DFT results

compound	symmetry	system	lab value	method	remark	result
YScIn2N4	C2/m	Hf substituting for Sc, 1 in 4	-	HSE	-	calculated widest gap in the density of states around E$_{F}$ 1.913 eV; calculated E$_{LUMO}$ − E$_{HOMO}$ 0.000 eV
HfTi$_{2}$GeO$_{8}$	Pm	neutral hafnium-on-titanium antisite (site 2 of 2), cell size N$_{atoms}$ = 24	-	DD-PBE0	-	calculated widest gap in the density of states around E$_{F}$ 5.902 eV; calculated E$_{LUMO}$ − E$_{HOMO}$ 5.902 eV
Ag$_{2}$GeSSe$_{2}$	Cmc2$_{1}$	indium atom occupying a germanium lattice site, substitution level 1/6	-	HSE	-	calculated widest gap in the density of states around E$_{F}$ 1.014 eV; calculated E$_{LUMO}$ − E$_{HOMO}$ 0.000 eV
Ga$_{2}$TeS	Cm	neutral missing gallium atom (site 1 of 6), cell size N$_{atoms}$ = 36	-	MS2	-	calculated widest gap in the density of states around E$_{F}$ 1.391 eV; calculated E$_{LUMO}$ − E$_{HOMO}$ 0.000 eV
Ba$_{2}$SiSe$_{5}$	Cm	-	-	HSE	-	calculated widest gap in the density of states around E$_{F}$ 1.900 eV; calculated E$_{LUMO}$ − E$_{HOMO}$ 1.900 eV
Y$_{7}$FeI$_{12}$	R$\bar{3}$	zirconium atom occupying an yttrium lattice site (6-fold site), substitution level 1/14	-	r²SCAN0	doubtful	calculated widest gap in the density of states around E$_{F}$ 0.653 eV
MgB7	C2/m	N substituting for B (site 2 of 5), 1 in 56	undoped MgB7 (Imma): band gap = 1.9 eV (single crystal, UV-vis spectroscopy)	DD-r²SCANH	-	calculated widest gap in the density of states around E$_{F}$ 1.157 eV; calculated E$_{LUMO}$ − E$_{HOMO}$ 0.771 eV
SnGa4S7	Pc	-	band gap = 3.1 eV	HSE	-	calculated widest gap in the density of states around E$_{F}$ 3.288 eV; calculated E$_{LUMO}$ − E$_{HOMO}$ 3.288 eV
Bi$_{2}$Se$_{2}$ClI	P3m1	-	-	rVV10	-	calculated widest gap in the density of states around E$_{F}$ 0.965 eV; calculated E$_{LUMO}$ − E$_{HOMO}$ 0.965 eV
MnGaAlO4	Cmcm	neutral Al vacancy, 28-atom cell	-	HSE	not the ground state	calculated widest gap in the density of states around E$_{F}$ 1.150 eV; calculated E$_{LUMO}$ − E$_{HOMO}$ 0.000 eV; net spin magnetization integrated over the cell 17 μ_B; maximum atom-resolved spin moment 4.097 μ_B
ScVP$_{2}$O$_{8}$	C2/m	-	-	BLYP	-	calculated widest gap in the density of states around E$_{F}$ 1.291 eV; calculated E$_{LUMO}$ − E$_{HOMO}$ 0.403 eV
La$_{4}$N$_{2}$Se$_{3}$	C2/c	sulfur atom occupying a nitrogen lattice site, substitution level 1/8	-	HSE	-	calculated widest gap in the density of states around E$_{F}$ 2.368 eV; calculated E$_{LUMO}$ − E$_{HOMO}$ 0.000 eV
MgAl2O4	Cmcm	Ag substituting for Mg, 1 in 10	-	DD-r²SCANH	doubtful	calculated widest gap in the density of states around E$_{F}$ 4.398 eV
CaAl$_{2}$S$_{2}$Se$_{2}$	Cccm	neutral missing selenium atom, cell size N$_{atoms}$ = 56	-	CAM-B3LYP	-	calculated widest gap in the density of states around E$_{F}$ 5.763 eV; calculated E$_{LUMO}$ − E$_{HOMO}$ 5.763 eV
alpha-quartz GeO2	P3121	-	band gap = 6.6 eV (hexagonal, quartz type)	CAM-B3LYP	-	calculated widest gap in the density of states around E$_{F}$ 8.645 eV; calculated E$_{LUMO}$ − E$_{HOMO}$ 8.645 eV
cubic cesium manganese trichloride	-	neutral missing chlorine atom, cell size N$_{atoms}$ = 40	-	revPBE0	-	calculated widest gap in the density of states around E$_{F}$ 4.031 eV; net spin magnetization integrated over the cell 1 μ_B; maximum atom-resolved spin moment 4.582 μ_B
paratellurite (tellurium dioxide)	-	silver atom occupying a tellurium lattice site, substitution level 1/16	undoped TeO2 (α, P41212): optical gap = 3.75 eV	r²SCANh	-	calculated widest gap in the density of states around E$_{F}$ 1.958 eV; calculated E$_{LUMO}$ − E$_{HOMO}$ 0.832 eV; net spin magnetization integrated over the cell 1 μ_B; maximum atom-resolved spin moment 0.208 μ_B
alpha-silicon nitride	P31c	sodium atom occupying a silicon lattice site (site 2 of 2), substitution level 1/24	undoped Si3N4 (P31c): optical gap = 5.6 eV (powder, diffuse reflectance edge)	GW (G₀W₀@r²SCAN)	-	calculated widest gap in the density of states around E$_{F}$ 4.094 eV; calculated E$_{LUMO}$ − E$_{HOMO}$ 0.960 eV
Ba2ScBiO6	R-3	N substituting for O, 1 in 18	-	HISS	doubtful	calculated widest gap in the density of states around E$_{F}$ 2.631 eV
cubic boron arsenide	-	chlorine atom occupying an arsenic lattice site, substitution level 1/27	undoped BAs (zincblende, F-43m): band gap = 1.82 eV	HSE	-	calculated widest gap in the density of states around E$_{F}$ 0.739 eV; calculated E$_{LUMO}$ − E$_{HOMO}$ 0.099 eV
CsClF2	C2/m	neutral Cl vacancy, 32-atom cell	-	GGA-PBEsol	-	calculated widest gap in the density of states around E$_{F}$ 3.734 eV; calculated E$_{LUMO}$ − E$_{HOMO}$ 0.000 eV
anorpiment (arsenic(III) sulfide)	-	silicon atom occupying an arsenic lattice site (site 1 of 4), substitution level 1/16	undoped As2S3 (monoclinic, P21/c): band gap = 2.5 eV	GW (G₀W₀@r²SCAN)	-	calculated widest gap in the density of states around E$_{F}$ 1.713 eV; calculated E$_{LUMO}$ − E$_{HOMO}$ 1.713 eV
Cd5Zn2Se3Te4	R3m	-	-	M06-SX	-	calculated widest gap in the density of states around E$_{F}$ 1.062 eV; calculated E$_{LUMO}$ − E$_{HOMO}$ 1.062 eV
cadmium gallate	P$\bar{4}$2m	germanium atom occupying a gallium lattice site, substitution level 1/8	undoped CdGa2O4 (Fd-3m): band gap = 3.5 eV (powder, diffuse reflectance)	r²SCAN	-	calculated widest gap in the density of states around E$_{F}$ 1.876 eV; calculated E$_{LUMO}$ − E$_{HOMO}$ 0.000 eV
K$_{5}$CoPoO$_{2}$	P4/mmm	bismuth atom occupying a polonium lattice site, substitution level 1/4	-	GGA-PBEsol	-	calculated widest gap in the density of states around E$_{F}$ 0.835 eV; calculated E$_{LUMO}$ − E$_{HOMO}$ 0.000 eV
InGa3P2Sb2	P-4m2	neutral In-on-Ga antisite (next to 4 Sb), 32-atom cell	-	HSE	-	calculated widest gap in the density of states around E$_{F}$ 0.764 eV; calculated E$_{LUMO}$ − E$_{HOMO}$ 0.764 eV
NaAg$_{2}$PS$_{4}$	I$\bar{4}$2m	neutral silver-on-phosphorus antisite, cell size N$_{atoms}$ = 32	-	r²SCAN+D3(BJ)-ATM	-	calculated widest gap in the density of states around E$_{F}$ 1.361 eV; calculated E$_{LUMO}$ − E$_{HOMO}$ 0.000 eV
SrLa$_{2}$HfO$_{6}$	R3	-	-	HSE	-	calculated widest gap in the density of states around E$_{F}$ 5.685 eV; calculated E$_{LUMO}$ − E$_{HOMO}$ 5.685 eV
Sr$_{2}$BN$_{2}$F	Pnma	aluminum atom occupying a boron lattice site, 12.5% Al doping	-	DD-r²SCANH	-	calculated widest gap in the density of states around E$_{F}$ 4.368 eV; calculated E$_{LUMO}$ − E$_{HOMO}$ 4.368 eV
KNa$_{2}$BiBr$_{6}$	R3	zinc atom occupying a sodium lattice site (site 2 of 2), substitution level 1/6	-	HSE	-	calculated widest gap in the density of states around E$_{F}$ 2.399 eV; calculated E$_{LUMO}$ − E$_{HOMO}$ 1.019 eV; net spin magnetization integrated over the cell 1 μ_B; maximum atom-resolved spin moment 0.430 μ_B
Cu2ZnSiS4	Pmn21	-	band gap = 3.04 eV (orthorhombic, wurtzite-derived)	r²SCAN+SOC	-	calculated widest gap in the density of states around E$_{F}$ 1.784 eV; calculated E$_{LUMO}$ − E$_{HOMO}$ 1.784 eV
K$_{2}$Li$_{2}$PbO$_{4}$	C2/m	neutral native potassium interstitial, cell size N$_{atoms}$ = 27	-	r²SCAN+rVV10	-	calculated widest gap in the density of states around E$_{F}$ 1.889 eV; calculated E$_{LUMO}$ − E$_{HOMO}$ 0.000 eV